With LDA, we obtain for Cu2Sr2O5 [Pbam] (+2.4% axial strain in the [100] direction) a density of states within about 0.4 eV of the Fermi level of 0.618 states/eV per atom.
With PBEsol, we obtain for Cu2Ir4TiZr [P4/mmm] ((100)-plane biaxial strain: -1%) a density of states within about 0.4 eV of the Fermi level of 0.710 states/eV per atom, an energy relative to the unstrained cell of 3.448 meV/atom and a mean in-plane stress, positive in tension of -3.646 GPa.
Calculations on Mn6CrTi5 [Immm] (-1.5% axial strain in the [010] direction) with BEEF-vdW yield a density of states within about 0.4 eV of the Fermi level of 0.977 states/eV per atom.
With PBEsol, we obtain for In2Al4P3Bi3 [P3m1] a density of states within about 0.4 eV of the Fermi level of 0.173 states/eV per atom.
With r2SCAN, we obtain for Ga5AlCu2Ni2Ir2 [I4mm] (at p = 16 GPa) a density of states within about 0.4 eV of the Fermi level of 0.249 states/eV per atom.
Calculations on Au4Cr [I4/m] (spin-parallel state) with r2SCAN yield a density of states within about 0.4 eV of the Fermi level of 0.442 states/eV per atom, a spin polarisation near the Fermi level of 36.74 % and a largest spin moment on one atom of 3.801 μB. Experiment gives Au4Cr (Au4X structure, I4/m) an ordered moment of 3.2 μB (for Cr, literature magnetic measurement).
With PBEsol, we obtain for V2CrCN2 [Fmmm] ((001)-plane biaxial strain: -1%) a density of states within about 0.4 eV of the Fermi level of 0.750 states/eV per atom, a largest spin moment on one atom of 1.089 μB, an energy relative to the unstrained cell of 4.193 meV/atom and a mean in-plane stress, positive in tension of -7.610 GPa.
With r2SCAN, we obtain for InRuO4 [P21/c] ((001)-plane biaxial strain: +3%) (remark: doubtful: the average over energy may be far from the value at the Fermi level itself, and can even change the other way) a density of states within about 0.4 eV of the Fermi level of 0.185 states/eV per atom.
Calculations on CoMn2Si3 [Cmmm] (+4.5% axial strain in the [100] direction) with OFR2 yield a density of states within about 0.4 eV of the Fermi level of 0.465 states/eV per atom and a largest spin moment on one atom of 1.974 μB.
Calculations on L12 Ni3Ge with r²SCAN+rVV10 yield a density of states within about 0.4 eV of the Fermi level of 0.642 states/eV per atom.
Calculations on MgZnLa2In2 [C2/m] with SCAN+rVV10 yield a density of states within about 0.4 eV of the Fermi level of 0.841 states/eV per atom.
Calculations on Pd3CoTi8 [P4/mmm] ((110)-plane biaxial strain: +3%, cell clamped out of plane) with PBEsol yield a density of states within about 0.4 eV of the Fermi level of 0.887 states/eV per atom, a spin polarisation near the Fermi level of -0.73 %, an energy relative to the unstrained cell of 26.07 meV/atom and a mean in-plane stress, positive in tension of 8.930 GPa.
Calculations on ZrRe3S4Te4 [R3m] with BEEF-vdW yield a density of states within about 0.4 eV of the Fermi level of 0.450 states/eV per atom.
Calculations on WCuS4 [P2/c] (at p = 6 GPa) with WC yield a density of states within about 0.4 eV of the Fermi level of 0.472 states/eV per atom.
With HSE06, we obtain for ZrPdCoSi2 [C2] a density of states within about 0.4 eV of the Fermi level of 0.395 states/eV per atom.
With rev-vdW-DF2, we obtain for phosphorus pentaiodide [P4/nmm] (remark: doubtful) a density of states within about 0.4 eV of the Fermi level of 0.770 states/eV per atom.
Calculations on Ti3AlC2 [P63/mmc] (-3% biaxial strain in the (11-20) plane) with vdW-DF-cx yield a density of states within about 0.4 eV of the Fermi level of 0.314 states/eV per atom, an energy relative to the unstrained cell of 28.73 meV/atom and a mean in-plane stress, positive in tension of -12.74 GPa.
With BLYP, we obtain for triclinic CuWO4 [P-1] (remark: doubtful: the run may have ended in a false, metastable or unconverged electronic or spin state) a density of states within about 0.4 eV of the Fermi level of 0.441 states/eV per atom and a largest spin moment on one atom of 0.001 μB. As measured, CuWO4 (P-1) has an ordered moment of 0.67 μB (for Cu).
With rMS-RPBEl, we obtain for LaWO4 [C2/c] a density of states within about 0.4 eV of the Fermi level of 0.433 states/eV per atom.
Calculations on Cu3Ni6Ru4Co2 [C2/m] with N12 yield a density of states within about 0.4 eV of the Fermi level of 1.241 states/eV per atom, a spin polarisation near the Fermi level of -6.56 % and a largest spin moment on one atom of 0.608 μB.
With LAK, we obtain for PtNi6Ge4 [P3m1] (shear strain of +4.5% between the [11-20] and [0001] directions) a density of states within about 0.4 eV of the Fermi level of 0.550 states/eV per atom.
Calculations on MnV3Zn2O8 [R-3m] ((0001)-plane biaxial strain: +0.75%) with BEEF-vdW yield a density of states within about 0.4 eV of the Fermi level of 0.558 states/eV per atom, a spin polarisation near the Fermi level of 89.45 % and a largest spin moment on one atom of 3.894 μB.
With rSCAN, we obtain for L12 Pd3Fe (treated as non-magnetic) a density of states within about 0.4 eV of the Fermi level of 2.098 states/eV per atom and an energy relative to the ferromagnetic start of 2306 meV per Fe atom.
Calculations on Sn3La6O2 [I4/mmm] with PBEsol yield a density of states within about 0.4 eV of the Fermi level of 0.576 states/eV per atom.